Calculated properties

Compound, Symmetry, Method, Lattice thermal conductivity at 300 K by Slack's formula [W/(m K)], observed
KPbBi, P6₃mc, Slack's formula on r2SCAN+rVV10's elastic constants, 1.4, -
BiIrSe, Pca21, Slack's formula on r2SCAN's elastic constants, 10.2, -
BeSiAsP, Cc, Slack's formula on r2SCAN's elastic constants, 30.1, -
TlHgF₂, I4/mmm, Slack's formula on r2SCAN's elastic constants, 0.7, -
W₂KrTe₄, P3̄m1, Slack's formula on r2SCAN+rVV10's elastic constants, 1.4, -
Rb2NiP2, Cmcm, Slack's formula on r2SCAN's elastic constants, 1.6, -
Hg₂TeBr₆, P1, Slack's formula on r2SCAN+rVV10's elastic constants, 0.2, -
CoBO₃, R3̄c, Slack's formula on r2SCAN+U's elastic constants, 45.9, -
stannite Cu2ZnGeS4, I-42m, Slack's formula on r2SCAN's elastic constants, 4.8, -
Li₂GeTeO₆, R3, Slack's formula on r2SCAN+rVV10's elastic constants, 3.0, -
lithium aluminate, P6₃mc, Slack's formula on r2SCAN's elastic constants, 4.9, "LiAlO2 (P41212): thermal conductivity = 13.5 W/(m K) (300 K, experimental value quoted from Ortiz et al.)"
BaZnAs2, Imm2, Slack's formula on r2SCAN's elastic constants, 5.5, -
SrZnOSe, P63mc, Slack's formula on r2SCAN+rVV10's elastic constants, 4.2, -
MnO(SeO₄), C2/c, Slack's formula on r2SCAN+U's elastic constants, 6.1, -
SrP2O4F4, C2/c, Slack's formula on r2SCAN+rVV10's elastic constants, 2.5, -
MnAlSb₂O₆, P1, Slack's formula on r2SCAN+rVV10's elastic constants, 2.5, -
Rb2LiAlF6, Fm-3m, Slack's formula on r2SCAN's elastic constants, 0.8, -
CsGeI3, R3m, Slack's formula on r2SCAN+rVV10's elastic constants, 1.7, -
NaClF₂, P3₁21, Slack's formula on r2SCAN's elastic constants, 0.1, -
SiNH, Iba2, Slack's formula on r2SCAN's elastic constants, 2.3, -
tetragonal barium tungstate, -, Slack's formula on PBE's elastic constants, 1.5, thermal conductivity = 3 W/(m K) (tetragonal)
RbTlS, C2/m, Slack's formula on PBEsol's elastic constants, 0.9, -
LiAgB2O4, P1, Slack's formula on r2SCAN+rVV10's elastic constants, 1.0, -
CrBe2, P63/mmc, Slack's formula on PBE's elastic constants, 129, -
sodium tetrahydroxyborate, Pba2, Slack's formula on r2SCAN+rVV10's elastic constants, 0.7, -
Mg3SiTe, P4/nmm, Slack's formula on r2SCAN's elastic constants, 3.3, -
NaOsO₃, R3̄c, Slack's formula on r2SCAN's elastic constants, 10.0, -
CaBe₂N₂, I4/mmm, Slack's formula on r2SCAN's elastic constants, 23.9, -
SrMnO₂, R3̄m, Slack's formula on r2SCAN+U's elastic constants, 5.3, -
thallium(I) oxide, R3̄m, Slack's formula on r2SCAN+rVV10's elastic constants, 1.0, -
TlAlSi₂S₆, I4/mcm, Slack's formula on r2SCAN+rVV10's elastic constants, 0.8, -
Cs₂KSb, F4̄3m, Slack's formula on r2SCAN+rVV10's elastic constants, 1.2, -